Q: What does revPBE+D3(BJ) give for Ge1 N4 Si2 (Pm, no. 6)?
A: The calculated maximum gap around the Fermi energy is 3.835 eV and the calculated energy gap between occupied and unoccupied states is 3.835 eV.

Q: What does GGA-PBEsol give for Ga substituting for Al (GaAl) in ScAlO3 (scandium orthoaluminate) (R32, no. 155) (1 out of 8)?
A: The calculated maximum gap around the Fermi energy is 4.245 eV and the calculated energy gap between occupied and unoccupied states is 4.245 eV.

Q: What does GGA-PBE give for Sb substituting for Zr (SbZr) in ZrSiO4 (zirconium(IV) silicate) (Imm2, no. 44) (doped with 25% antimony, biaxially strained by -1.5% in the ordered crystal's own (110) plane)?
A: The calculated maximum gap around the Fermi energy is 2.769 eV and the calculated energy gap between occupied and unoccupied states is 0.630 eV.
As measured, undoped ZrSiO4 (phase not stated) has a band gap of 6.5 eV (approximate).

Task: estimate the r²SCAN result for a neutral Cd-site vacancy (VCd) in Cd2SnO4 (dicadmium stannate) (Pbam, no. 55) (28-atom simulation cell).
Answer: calculated maximum gap around the Fermi energy 0.730 eV and calculated energy gap between occupied and unoccupied states 0.000 eV

Task: estimate the WC result for a neutral Fe-on-Bi antisite (site 1 of 2) in LaBi2FeO6 (R3) (30-atom cell).
Answer: calculated maximum gap around the Fermi energy 0.578 eV and calculated energy gap between occupied and unoccupied states 0.578 eV

Task: estimate the HSE result for La substituting for Hf in HfO2 (P42/nmc) (1 in 8).
Answer: calculated maximum gap around the Fermi energy 5.787 eV, calculated energy gap between occupied and unoccupied states 0.000 eV, net spin magnetic moment per cell 1 μ_B and highest spin moment of any atom 0.105 μ_B
Measurements on undoped HfO2 (amorphous) find a band gap of 5.7 eV (electron energy loss spectroscopy).

Q: What does HSEsol give for ordered Ba0.5Sr0.5TiO3 (Amm2, no. 38)?
A: The calculated maximum gap around the Fermi energy is 3.200 eV and the calculated energy gap between occupied and unoccupied states is 3.200 eV.
Measurements on Ba0.5Sr0.5TiO3 (alloy, Pm-3m) find an optical gap of 3.2 eV (film, spin-coated at 8000 rpm on Si, annealed at 850 C, Tauc plot from reflectance).

Task: estimate the HSE06@PBE result for a neutral Se antisite on the Ga site (SeGa) (site 2 of 2) in defect chalcopyrite mercury selenogallate (35-atom simulation cell).
Answer: calculated maximum gap around the Fermi energy 0.998 eV, calculated energy gap between occupied and unoccupied states 0.998 eV and net spin magnetic moment per cell 1 μ_B
When undoped HgGa2Se4 (I-4) is measured, the band gap is 1.95 eV (single crystal, photoelectric measurements).

Task: estimate the DFT-LDA result for La substituting for Ba in cubic BaF2 (Fm-3m) (1 in 8).
Answer: calculated maximum gap around the Fermi energy 6.240 eV and calculated energy gap between occupied and unoccupied states 0.000 eV
As measured, undoped BaF2 (Fm-3m) has a band gap of 10.5 eV.

Q: What does HSE give for a neutral Si antisite on the Ge site (SiGe) in ordered Sn0.125Ge0.125Si0.75 (P-42m, no. 111) (32-atom simulation cell)?
A: The calculated maximum gap around the Fermi energy is 0.703 eV and the calculated energy gap between occupied and unoccupied states is 0.703 eV.

Task: estimate the revPBE+D3 result for BiSbSe2Te (R3m).
Answer: calculated maximum gap around the Fermi energy 0.418 eV and calculated energy gap between occupied and unoccupied states 0.418 eV
In the lab, BiSbSe2Te (alloy, R-3m) shows a band gap of 0.16 eV (300 K, onset of infrared transmittance).

Task: estimate the HSE06@PBE result for a neutral N interstitial in GaAlN2 (C222) (under -1.5% of biaxial strain in the (110) plane ({100} on the underlying cubic axes), 32-atom cell) (remark: doubtful).
Answer: calculated maximum gap around the Fermi energy 1.769 eV

Task: estimate the DFT-LDA result for ordered W0.5Mo0.5S2 (P-3m1, no. 164).
Answer: calculated maximum gap around the Fermi energy 0.624 eV and calculated energy gap between occupied and unoccupied states 0.624 eV
When W0.5Mo0.5S2 (alloy, P63/mmc) is measured, the band gap is 1.4 eV (photoluminescence at ambient conditions).

Task: estimate the HSE result for Sb substituting for Sn (SbSn) (next to 2 S and 4 Se) in a sheet of Ge1 S1 Se5 Sn2 (1 out of 6) (remark: doubtful).
Answer: calculated maximum gap around the Fermi energy 0.567 eV and net spin magnetic moment per cell 1 μ_B

Task: estimate the HSE06@PBE result for ordered Ge0.75Si0.25O2 (P2/m, no. 10).
Answer: calculated maximum gap around the Fermi energy 4.318 eV and calculated energy gap between occupied and unoccupied states 4.318 eV

Q: What does r²SCAN give for Mg substituting for Al (6-fold site) in Sc3YAl2N6 (C2) (1 in 6)?
A: The calculated maximum gap around the Fermi energy is 1.211 eV and the calculated energy gap between occupied and unoccupied states is 0.000 eV.

Q: What does GGA-PBEsol give for ordered Cs0.25Rb0.75H (Pm-3m, no. 221)?
A: The calculated maximum gap around the Fermi energy is 2.251 eV and the calculated energy gap between occupied and unoccupied states is 2.251 eV.

Q: What does HSE06@PBE give for Ta substituting for Nb (TaNb) in tetragonal spinel lithium zinc niobate (1 out of 4)?
A: The calculated maximum gap around the Fermi energy is 5.005 eV and the calculated energy gap between occupied and unoccupied states is 5.005 eV.

Task: estimate the GGA-PBE result for B substituting for Si in GeSiO4 (Pc) (1 in 4).
Answer: calculated maximum gap around the Fermi energy 4.416 eV and calculated energy gap between occupied and unoccupied states 0.197 eV

Q: What does r²SCAN give for a neutral Hf-on-Ti antisite in HfZrTi2O8 (C222) (36-atom cell)?
A: The calculated maximum gap around the Fermi energy is 3.043 eV and the calculated energy gap between occupied and unoccupied states is 3.043 eV.

Task: estimate the HSE06@PBE result for a sheet of Bi2Sb4Te9.
Answer: calculated maximum gap around the Fermi energy 1.106 eV and calculated energy gap between occupied and unoccupied states 1.106 eV

Task: estimate the r2SCAN+D4 result for a neutral B-site vacancy (VB) (site 2 of 3) in Al2 B3 Ga1 N6 (Cm, no. 8) (36-atom simulation cell) (remark: doubtful: the moment doesn't fit the electron count, so bands are partly filled on this k-mesh).
Answer: calculated maximum gap around the Fermi energy 0.836 eV and calculated energy gap between occupied and unoccupied states 0.000 eV

Task: estimate the GFN1-xTB (tight binding) result for neutral interstitial S (S_i) in ordered Zr0.5Ti0.5S2 (P-3m1, no. 164) (biaxial ε_∥ = +1% on (0001), 24 atoms/cell) (remark: doubtful: it relaxed to a cell whose proportions differ from the given one's by over 8%).
Answer: calculated maximum gap around the Fermi energy 0.244 eV and calculated energy gap between occupied and unoccupied states 0.244 eV

Q: What does HSEsol give for a neutral Hf antisite on the Sn site (HfSn) (site 1 of 2) in Hf1 O8 Sn3 (Cmmm, no. 65) (24-atom simulation cell)?
A: The calculated maximum gap around the Fermi energy is 3.552 eV and the calculated energy gap between occupied and unoccupied states is 3.552 eV.

Q: What does rVV10 give for a neutral Pt-site vacancy (VPt) in LT-TiPtGe (24-atom simulation cell)?
A: The calculated maximum gap around the Fermi energy is 0.601 eV and the calculated energy gap between occupied and unoccupied states is 0.601 eV.

Task: estimate the GGA-PBE result for CdZn5O6 (R3).
Answer: calculated maximum gap around the Fermi energy 0.517 eV and calculated energy gap between occupied and unoccupied states 0.517 eV

Task: estimate the r²SCAN result for Ba1 Na2 S2 (P-3m1, no. 164).
Answer: calculated maximum gap around the Fermi energy 3.559 eV and calculated energy gap between occupied and unoccupied states 3.559 eV

Q: What does GGA-PBE give for N substituting for O (NO) (next to 3 In and 1 Zn) in InGaZnO4 (indium gallium zinc oxide) (R3m, no. 160) (1 out of 16)?
A: The calculated maximum gap around the Fermi energy is 0.801 eV and the calculated energy gap between occupied and unoccupied states is 0.000 eV.
When undoped InGaZnO4 (R-3m) is measured, the band gap is 3.27 eV (powder, optical gap).

Q: What does r²SCAN give for a neutral Be-site vacancy (VBe) in wurtzite beryllium monoxide (biaxial ε_∥ = +2.4% on (0001), 36 atoms/cell)?
A: The calculated maximum gap around the Fermi energy is 7.143 eV and the calculated energy gap between occupied and unoccupied states is 0.000 eV.
Measurements on undoped BeO (wurtzite, P63mc) find a band gap of 10.6 eV.

Q: What does GGA-PBEsol give for a neutral Hf vacancy in HfZrO4 (P-4m2) (24-atom cell)?
A: The calculated maximum gap around the Fermi energy is 3.043 eV and the calculated energy gap between occupied and unoccupied states is 0.132 eV.

Q: What does RPBE+D3 give for Bi substituting for Sn (BiSn) in SnC (tin monocarbide) (I-4m2, no. 119) (doped at 1 in 16, biaxially strained by -1.5% in the (001) plane) (remark: doubtful: the moment doesn't fit the electron count, so bands are partly filled on this k-mesh)?
A: The calculated maximum gap around the Fermi energy is 0.439 eV and the calculated energy gap between occupied and unoccupied states is 0.000 eV.

Task: estimate the PBE+D3(BJ) result for a neutral Ga-site vacancy (VGa) (site 4 of 4) in ordered GaSe0.5S0.5 (P-3m1, no. 164) (48-atom simulation cell).
Answer: calculated maximum gap around the Fermi energy 0.346 eV and calculated energy gap between occupied and unoccupied states 0.000 eV